AlMgPt$_2$ (space group No. 123), with the lattice vectors of MgAu$_2$Al
functional: DFT-LDA
lowest ω$_{opt}$(Γ) (< 0 if imaginary): 64.94 1/cm

AlGa$_3$InP$_5$ (space group No. 160), with the lattice vectors of InGa$_3$AlAs$_5$
functional: DFT (PBEsol)
lowest ω$_{opt}$(Γ) (< 0 if imaginary): 49.86 1/cm

BiI$_6$Rh (space group No. 5)
functional: r2SCANh
calculated minimum vertical band gap: 2.054 eV

Zr2Ti2BiSb (space group I4mm)
functional: vdW-DF3-opt1
volume per atom: 21 Å3/atom

F$_4$Si (space group No. 217)
functional: rVV10
remark: without LO-TO splitting
highest-frequency Γ mode without LO–TO splitting: 923 1/cm

SrBi2O4 (space group C2/m)
functional: PET-OMAD-S+D3(BJ) (machine-learned potential)
remark: without LO-TO splitting
highest-frequency Γ mode without LO–TO splitting: 650 1/cm

GaInMo$_2$O$_8$ (space group No. 164)
functional: DFT (PBEsol)
volume per atom: 17 Å3/atom

A15 GeMo$_3$
functional: hybrid DFT (HSE06)
remark: doubtful: it includes the strain energy of another functional's geometry
E$_{form}$: -0.2 eV atom⁻¹
experiment: formation enthalpy = -21 kJ/mol

SnNbS3Se (space group P3m1)
functional: rVV10
lowest ω$_{opt}$(Γ) (< 0 if imaginary): 28.24 1/cm

As$_2$BaHf (space group No. 166)
functional: DFT (PBEsol)
single-crystal elastic constant C13: 52.34 GPa
single-crystal elastic constant C33: 133.1 GPa
single-crystal elastic constant C44: 58.00 GPa
ν (Hill average): 0.260
longitudinal sound velocity v$_l$ (polycrystalline): 4.042 km/s
polycrystalline transverse sound velocity: 2.303 km/s

Cu$_2$S$_4$SiSr (space group No. 121), ε$_{biax}$ = +3.6% in the (001) plane
functional: SevenNet-0 (machine-learned potential)
remark: without LO-TO splitting
highest-frequency Γ mode without LO–TO splitting: 451 1/cm

HfN$_2$Sc$_2$ (space group No. 166)
functional: MS0
density of electronic states g(E) within roughly 0.2 eV on either side of the Fermi level: 0.456 states/eV per atom

Mg2Cd2HgSeTe4 (space group Cm), -3% biaxial strain in the (010) plane, other dimensions held
functional: PET-MAD-S 1.6+D3(BJ) (machine-learned potential)
lowest ω$_{opt}$(Γ) (< 0 if imaginary): 20.28 1/cm

CaMg$_2$O$_8$P$_2$ (space group No. 147)
functional: DFT (r2SCAN)
electron effective mass m*: 0.51 mₑ

AlBP$_2$ (space group No. 115)
functional: hybrid DFT (HSE06)
volume per atom: 16 Å3/atom

Rb2LiAgThO4 (space group Cm)
functional: r2SCAN+D4
calculated energy band gap: 2.9 eV

GaLaNPd (space group No. 129)
functional: hybrid DFT (HSE06)
density of electronic states g(E) within roughly 0.2 eV on either side of the Fermi level: 0.297 states/eV per atom

BaO$_3$Sr$_2$ (space group No. 63)
functional: MACE-MPA-0 (machine-learned potential)
volume per atom: 19 Å3/atom

In$_5$P$_4$Sb (space group No. 8)
functional: TASK
calculated energy band gap: 1.0 eV

Cu$_2$GaInSe$_2$Te$_2$ (space group No. 42)
functional: DFT (r2SCAN)
remark: without LO-TO splitting
highest-frequency Γ mode without LO–TO splitting: 230 1/cm

Cd$_6$S$_5$Se (space group No. 189)
functional: PET-OMat-S+D3(BJ) (machine-learned potential)
single-crystal elastic constant C44: 7.80 GPa
ν (Hill average): 0.400
longitudinal sound velocity v$_l$ (polycrystalline): 3.933 km/s
polycrystalline transverse sound velocity: 1.603 km/s
Debye temperature from elastic constants: 196.5 K

CdTi$_2$ (space group No. 139)
functional: MS0
E$_{form}$: -0.1 eV atom⁻¹

BaSn$_2$ (space group No. 62)
functional: hybrid DFT (HSE06)
volume per atom: 37 Å3/atom
experiment: BaSn2 (P-3m1): volume = 34.65 Å³/atom (293 K, diffraction)

Ag$_2$AuCu$_5$ (space group No. 65)
functional: PET-MAD-S 1.6 (machine-learned potential)
E$_{form}$: 0.1 eV atom⁻¹